PBEsol gives lanthanum lutetium aluminum oxide (LaLuAl2O6) (Imm2) (-1% isotropic strain within the (100) plane) a unit-cell edge length a of 5.313 angstrom, a unit-cell parameter b of 7.380 angstrom, a cell parameter along the c axis of 5.234 angstrom, a mass density of 7.505 g cm⁻³, an average distance from each atom to its closest neighbor of 1.962 angstrom and a min. La–1NN distance of 2.310 angstrom.

PBE predicts that barium manganese tin oxide (Ba2MnSnO6) (P-3m1) (uniaxial strain ε = +0.5% along [0001]) has a unit-cell edge length a of 5.894 angstrom, a cell parameter along the c axis of 5.300 angstrom, a mass density of 5.670 g cm⁻³, an average distance from each atom to its closest neighbor of 2.139 angstrom, a min. Sn–1NN distance of 2.109 angstrom and a first-shell Sn bond distance (max.) of 2.109 angstrom.

PBEsol gives titanium niobium nitride (TiNbN2) (C2/m) a unit-cell edge length a of 13.23 angstrom, a unit-cell parameter b of 3.024 angstrom, a cell parameter along the c axis of 6.104 angstrom, a mass density of 7.069 g cm⁻³, an average distance from each atom to its closest neighbor of 2.110 angstrom and a conventional unit-cell parameter β of 103.1 deg.

PBE predicts that ordered Si0.5Ge0.25Sn0.25 (P3m1) has a unit-cell edge length a of 4.113 angstrom, a cell parameter along the c axis of 6.796 angstrom, a mass density of 4.128 g cm⁻³, an average distance from each atom to its closest neighbor of 2.484 angstrom, a min. Ge–1NN distance of 2.439 angstrom and a first-shell Ge bond distance (max.) of 2.493 angstrom.

PBE predicts that ordered Si0.5Ge0.5 (P-3m1) (+1.6% isotropic strain within the (11-20) plane) has a unit-cell edge length a of 3.993 angstrom, a cell parameter along the c axis of 6.632 angstrom, a mass density of 3.695 g cm⁻³, an average distance from each atom to its closest neighbor of 2.438 angstrom, a min. Si–1NN distance of 2.413 angstrom and a first-shell Si bond distance (max.) of 2.473 angstrom.

LDA predicts that ordered In0.5Al0.5Sb (P-4m2) (at 8 GPa) has a unit-cell edge length a of 4.266 angstrom, a cell parameter along the c axis of 5.984 angstrom, a mass density of 5.875 g cm⁻³, an average distance from each atom to its closest neighbor of 2.577 angstrom, a min. Al–1NN distance of 2.548 angstrom and a first-shell Al bond distance (max.) of 2.548 angstrom.

PBEsol predicts that manganese aluminum carbide (Mn3AlC) (Pm-3m) (ferromagnetic) has a unit-cell edge length a of 3.759 angstrom, a mass density of 6.370 g cm⁻³ and an average distance from each atom to its closest neighbor of 2.035 angstrom. When Mn3AlC (E2_1, Pm-3m) is measured, a = 3.872 Å.

PBE+D3(BJ) predicts that tantalum molybdenum sulfide (TaMoS4) (P-6m2) has a unit-cell edge length a of 3.228 angstrom, a cell parameter along the c axis of 11.99 angstrom, a mass density of 6.218 g cm⁻³, an average distance from each atom to its closest neighbor of 2.434 angstrom, a min. Ta–1NN distance of 2.452 angstrom and a first-shell Ta bond distance (max.) of 2.452 angstrom.

PBE predicts that lanthanum nickel silicide (La2Ni9Si6) (P6/mmm) has a unit-cell edge length a of 5.307 angstrom and a cell parameter along the c axis of 10.61 angstrom.

r²SCAN gives vanadium platinum silicide (VPt2Si3) (Pmc21) (+2.4% isotropic strain within the (001) plane) a unit-cell edge length a of 3.558 angstrom, a unit-cell parameter b of 9.312 angstrom, a cell parameter along the c axis of 5.350 angstrom, a mass density of 9.844 g cm⁻³, an average distance from each atom to its closest neighbor of 2.447 angstrom and a min. Si–1NN distance of 2.388 angstrom.

PBE+U predicts that perovskite DyNiO3 (Pnma) has a unit-cell edge length a of 5.606 angstrom, a unit-cell parameter b of 7.486 angstrom and a cell parameter along the c axis of 5.215 angstrom.

PBE gives ordered Ga0.5Al0.5N (R3m) (+2% isotropic strain within the (0001) plane) a unit-cell edge length a of 3.228 angstrom, a cell parameter along the c axis of 15.39 angstrom, a mass density of 4.475 g cm⁻³, an average distance from each atom to its closest neighbor of 1.933 angstrom, a min. Ga–1NN distance of 1.980 angstrom and a first-shell Ga bond distance (max.) of 1.984 angstrom.

PBEsol gives FeCl3 (Pm-3m) (at 6 GPa) a unit-cell edge length a of 4.539 angstrom, a mass density of 2.881 g cm⁻³, an average distance from each atom to its closest neighbor of 2.269 angstrom, a min. Cl–1NN distance of 2.269 angstrom, a first-shell Cl bond distance (max.) of 2.269 angstrom and a volumetric change of -9.035 %. Experiment gives FeCl3 (R-3) at ambient pressure a density of 2.898 g/cm³ (298 K).

r²SCAN predicts that Th3Ge2 (P4/mbm) (-0.75% biaxial strain in the (001) plane) has a unit-cell edge length a of 7.938 angstrom, a cell parameter along the c axis of 4.193 angstrom, a mass density of 10.57 g cm⁻³, an average distance from each atom to its closest neighbor of 2.948 angstrom, a min. Th–1NN distance of 3.087 angstrom and a first-shell Th bond distance (max.) of 3.596 angstrom. When unstrained Th3Ge2 (tetragonal, P4/mbm) is measured, a = 7.97, c = 4.17 Å and the density is 10.48 g/cm³.

PBEsol gives palladium nickel silicide (PdNiSi) (P-62m) a unit-cell edge length a of 6.093 angstrom, a cell parameter along the c axis of 3.445 angstrom, a mass density of 8.689 g cm⁻³ and an average distance from each atom to its closest neighbor of 2.355 angstrom.

PBEsol predicts that manganese iron boride (MnFe3B4) (Pm) (-2% isotropic strain within the (001) plane) has a unit-cell edge length a of 3.924 angstrom, a unit-cell parameter b of 2.893 angstrom, a cell parameter along the c axis of 5.472 angstrom, a mass density of 7.103 g cm⁻³, an average distance from each atom to its closest neighbor of 1.938 angstrom and a min. Fe–1NN distance of 2.098 angstrom.

PBE predicts that Li2PdO2 (Immm) has a unit-cell edge length a of 3.025 angstrom, a unit-cell parameter b of 3.796 angstrom, a cell parameter along the c axis of 9.255 angstrom, a mass density of 4.760 g cm⁻³ and an average distance from each atom to its closest neighbor of 1.971 angstrom. As measured, it has a = 2.975, b = 3.74, c = 9.354 Å (diffraction, on the paper's own axes) and a density of 4.85 g/cm³ (Li2CuO2 type, single crystal, X-ray density, single-crystal X-ray diffraction).

PBE predicts that a 2D sheet of ordered W0.5Mo0.5Se2 has a unit-cell edge length a of 3.322 angstrom, a unit-cell parameter b of 5.755 angstrom, an average distance from each atom to its closest neighbor of 2.545 angstrom and a geometric thickness (center to center of the outermost atoms) of 3.351 angstrom.

PBE predicts that AlWNb (Imm2) (at 16 GPa) has a unit-cell edge length a of 2.674 angstrom, a unit-cell parameter b of 4.207 angstrom, a cell parameter along the c axis of 8.244 angstrom, a mass density of 10.88 g cm⁻³, an average distance from each atom to its closest neighbor of 2.674 angstrom and an avg. NN distance at the Nb site (12 neighbors) of 2.805 angstrom.

PBE gives lithium barium vanadium germanide (LiBa2V2Ge) (Fddd) a unit-cell edge length a of 7.844 angstrom, a unit-cell parameter b of 16.22 angstrom and a cell parameter along the c axis of 21.50 angstrom.

PBEsol predicts that indium gallium aluminum oxide (In3GaAl4O12) (R3) has a unit-cell edge length a of 5.082 angstrom, a cell parameter along the c axis of 26.70 angstrom, a mass density of 5.958 g cm⁻³, an average distance from each atom to its closest neighbor of 1.922 angstrom, a min. O–1NN distance of 1.872 angstrom and a first-shell O bond distance (max.) of 2.262 angstrom.

PBE gives InHF2 (P4/mmm) a unit-cell edge length a of 4.254 angstrom, a cell parameter along the c axis of 3.709 angstrom, a mass density of 3.805 g cm⁻³, an average distance from each atom to its closest neighbor of 1.991 angstrom, a min. F–1NN distance of 2.127 angstrom and a first-shell F bond distance (max.) of 2.127 angstrom.

PBE predicts that cobalt nickel boride (Co3NiB2) (Fmm2) (uniaxial strain ε = +0.75% along [010]) has a unit-cell edge length a of 4.185 angstrom, a unit-cell parameter b of 7.112 angstrom, a cell parameter along the c axis of 7.011 angstrom, a mass density of 8.184 g cm⁻³, an average distance from each atom to its closest neighbor of 2.121 angstrom and a min. Co–1NN distance of 2.127 angstrom.

PBE predicts that NbN (Fm-3m) (at 4 GPa) has a unit-cell edge length a of 4.400 angstrom, a mass density of 8.338 g cm⁻³, an average distance from each atom to its closest neighbor of 2.200 angstrom, a min. N–1NN distance of 2.200 angstrom, a first-shell N bond distance (max.) of 2.200 angstrom and a volumetric change of -1.255 %. When NbN (fcc, Fm-3m) at ambient pressure is measured, the density is 8.47 g/cm³. When NbN (δ, cubic, Fm-3m) at ambient pressure is measured, a = 4.393 Å.

PBE+U predicts that cesium vanadium iron fluoride (Cs2VFeF8) (P2/c) has a unit-cell edge length a of 7.923 angstrom, a unit-cell parameter b of 6.700 angstrom, a cell parameter along the c axis of 11.20 angstrom and a conventional unit-cell parameter β of 134.9 deg.

r²SCAN gives ordered Sn0.25Ge0.375Si0.375 (Pm) a unit-cell edge length a of 6.785 angstrom, a unit-cell parameter b of 4.088 angstrom, a cell parameter along the c axis of 7.084 angstrom, a mass density of 4.560 g cm⁻³, an average distance from each atom to its closest neighbor of 2.456 angstrom and a conventional unit-cell parameter β of 90.01 deg.

PBEsol predicts that the Hf-Ag-Cu compound Hf4AgCu (C2/m) (uniaxial strain ε = -3% along [001]) has a unit-cell edge length a of 11.94 angstrom, a unit-cell parameter b of 3.170 angstrom, a cell parameter along the c axis of 6.161 angstrom, a mass density of 13.05 g cm⁻³, an average distance from each atom to its closest neighbor of 2.868 angstrom and a min. Cu–1NN distance of 2.852 angstrom.

PBE predicts that hafnium chromium silicide (Hf2Cr3Si) (P63/mmc) has a unit-cell edge length a of 4.979 angstrom and a cell parameter along the c axis of 8.263 angstrom.

PBEsol predicts that potassium cadmium mercury chloride (K2CdHgCl6) (P4/mmm) (at 4.5 GPa) has a unit-cell edge length a of 5.022 angstrom, a cell parameter along the c axis of 10.07 angstrom, a mass density of 3.947 g cm⁻³, an average distance from each atom to its closest neighbor of 2.706 angstrom, a min. Hg–1NN distance of 2.511 angstrom and a first-shell Hg bond distance (max.) of 2.551 angstrom.

PBEsol predicts that copper cobalt tin selenide (Cu2CoSnSe4) (Fmm2) (uniaxial strain ε = +3% along [001]) has a unit-cell edge length a of 7.829 angstrom, a unit-cell parameter b of 7.875 angstrom, a cell parameter along the c axis of 11.39 angstrom, a mass density of 5.871 g cm⁻³, an average distance from each atom to its closest neighbor of 2.376 angstrom and a min. Sn–1NN distance of 2.634 angstrom. As measured, unstrained Cu2CoSnSe4 (tetragonal, I-42m) has a density of 5.66 g/cm³ (calculated from X-ray cell).

PBE predicts that the Au-Ag-Cd compound AuAgCd2 (Fm-3m) has a unit-cell edge length a of 6.775 angstrom, a mass density of 11.31 g cm⁻³ and an average distance from each atom to its closest neighbor of 2.934 angstrom. Measurements on it find a = 6.646 Å (Heusler, 24.82 Ag, 25.11 Au, 50.07 at.% Cd).

PBE gives titanium aluminum nitride (Ti2AlN) (P63/mmc) (-2.4% isotropic strain within the (0001) plane) a unit-cell edge length a of 2.923 angstrom, a cell parameter along the c axis of 13.84 angstrom, a mass density of 4.436 g cm⁻³, an average distance from each atom to its closest neighbor of 2.255 angstrom, a min. N–1NN distance of 2.063 angstrom and a first-shell N bond distance (max.) of 2.063 angstrom. When unstrained Ti2AlN (H phase, P63/mmc) is measured, a = 2.989, c = 13.614 Å (298 K). When unstrained Ti2AlN (P63/mmc) is measured, the density is 4.31 g/cm³ (ceramic).